DFT results

Pt2SSe3 (space group C2/m) was studied in GFN1-xTB (tight binding), where its electronic density of states near the Fermi level (within about 0.4 eV) equals 0.235 states/eV per atom and its energy relative to the Pm ordering equals 48.50 meV per atom.
GaAl2PAs2 (space group Cm) was studied in PBEsol, where its distance from phosphorus to the closest atom in its first coordination shell equals 2.365 Å and its maximum distance from P to its first-shell neighbors equals 2.385 Å.
Mg2Ni (space group I4/mcm) (at 20 GPa) was studied in PBE, where its ρ equals 4.235 g/cm³, its average nearest-neighbor distance ⟨dNN⟩ equals 2.492 Å and its minimum distance from Ni to any other atom equals 2.483 Å. Measurements on Mg2Ni (Mg2Ni type, P6222) at ambient pressure find a density of 3.46 g/cm³.
InGa3Al2N6 (space group P3m1) (biaxial ε∥ = -1.5%, (0001) plane) was studied in PBEsol, where its unit-cell edge length a equals 3.162 Å, its unit-cell edge length c equals 15.86 Å, its ρ equals 5.584 g/cm³, its average nearest-neighbor distance ⟨dNN⟩ equals 1.927 Å, its distance from nitrogen to the closest atom in its first coordination shell equals 1.865 Å and its maximum distance from N to its first-shell neighbors equals 2.164 Å.
zincblende AlP (biaxial ε∥ = +0.8%, (001) plane) was studied in PET-OMat-S (machine-learned potential), where its lowest optical phonon frequency at Γ (imaginary shown as negative) equals 422.4 cm⁻¹.
Within PET-OMAD-S (machine-learned potential), hexagonal Na3Sb (space group P6_3/mmc) (biaxial ε∥ = +1.6%, (0001) plane) is found to have a volume of 29.8 Å³ per atom. Measurements on unstrained Na3Sb (P63/mmc) find a volume of 29.48 Å³/atom (diffraction).
Within PBEsol, Sr3Ru2S7 (space group C2/m) is found to have a volume of 20.8 Å³ per atom.
Within r2SCAN, MoSi2 (space group Fm-3m) (remark: doubtful: it includes the strain energy of another functional's geometry) is found to have an energy difference ΔE with respect to the P6222 phase of 831.9 meV per atom.